Calculated properties

As measured, unstrained Tl2O (R-3m) has a volume of 22.51 Å³/atom (diffraction).
Q: What does LDA give for Tl$_{2}$O (thallium oxide) (space group R-3m, no. 166) (-0.75% strain applied along the [11-20] axis)?
A: The mean atomic volume is 21.5 Å3/atom.

Q: What does r2SCAN give for MgRh4Al3 (space group Cmmm) (+1% biaxial strain in the (001) plane)?
A: The mean atomic volume is 13.7 Å3/atom.

Task: estimate the PBEsol result for Ca$_{2}$ZnSi (calcium zinc silicide) (space group Fm-3m, no. 225).
Answer: enthalpy of formation -0.35 eV/atom

Experimentally, Mn2RuGa (C1b, F-43m) has a saturation moment per atom of 0.1 μB (cubic film).
Task: estimate the LDA result for the Mn-Ru-Ga compound Mn$_{2}$RuGa (space group P4/mmm, no. 123).
Answer: total magnetic moment per atom 0.00 μB/atom

Q: What does HSE06 give for Ba3NiNb2O9 (space group P-3m1) (-0.75% uniaxial strain along [11-20])?
A: The calculated bandgap energy is 4.24 eV.

Q: What does r2SCAN give for CdTiBr$_{6}$ (cadmium titanium bromide) (space group R-3, no. 148)?
A: The ρ is 4.699 g/cm3, the mean NN distance is 2.552 angstrom, the cell parameter a is 6.595 angstrom, the lattice constant c is 18.00 angstrom and the ⟨d$_{NN}$⟩ (Ti site, 6-fold coordination) is 2.518 angstrom.

Task: estimate the r2SCAN result for NbFeAs (space group P-62m) (remark: not the ground state; doubtful: it relaxed to a cell whose proportions differ from the given one's by over 8%).
Answer: total magnetic moment per atom 0.81 μB/atom

In experiments on Te (P3221), the band gap is 0.33 eV (hexagonal).
Q: What does r2SCAN give for t-Te?
A: The calculated bandgap energy is 0.54 eV.

Task: estimate the r2SCAN result for Ti6Nb3FeRu2 (space group Cmmm).
Answer: cell parameter a 4.307 angstrom, unit cell dimension b 12.89 angstrom, lattice constant c 6.788 angstrom, ρ 7.260 g/cm3, mean NN distance 2.662 angstrom and shortest bond length from Ru to its first coordination sphere 2.598 angstrom

Task: estimate the rev-vdW-DF2 result for PbH$_{3}$Br (space group Cmc2$_{1}$, no. 36) (pressurized to 7.5 GPa).
Answer: electron effective mass m* 0.25 mₑ

Experimentally, PuPd3 (Pm-3m) has an ordered moment of 0.8 μB (for Pu, neutron diffraction).
Q: What does HSE06 give for L12 PuPd$_{3}$ (remark: not the ground state)?
A: The N(E) within ~0.4 eV of E$_{F}$ is 0.854 states/eV per atom and the largest atomic spin magnetic moment is 4.442 μB.

Q: What does r2SCAN give for Y$_{2}$BiN$_{2}$ (yttrium bismuth nitride) (space group I4/mmm, no. 139)?
A: The mean atomic volume is 22.5 Å3/atom.

Q: What does MACE-MPA-0+D3(BJ) (machine-learned potential) give for Sr$_{3}$TiPbO$_{7}$ (strontium titanium lead oxide) (space group I4mm, no. 107)?
A: The mean atomic volume is 14.5 Å3/atom.

Q: What does PBEsol give for the Co-Pd-Pt-Mn compound Co$_{2}$PdPtMn$_{8}$ (space group C2/m, no. 12) (remark: doubtful)?
A: The enthalpy of formation is -0.05 eV/atom.

Q: What does LDA give for Fe$_{3}$C (iron carbide) (space group R-3c, no. 167) (magnetic ordering: UUD)?
A: The N(E) within ~0.2 eV of E$_{F}$ is 1.324 states/eV per atom, the spin polarisation in the vicinity of the Fermi level is 10.22 %, the largest atomic spin magnetic moment is 1.371 μB and the energy difference E − E(ferromagnetic start) is 79.06 meV per Fe atom.

Q: What does RPA@r2SCAN give for NiGe$_{2}$ (nickel germanide) (space group I4/mmm, no. 139)?
A: The energy relative to the C2/m phase is 280.1 meV per atom.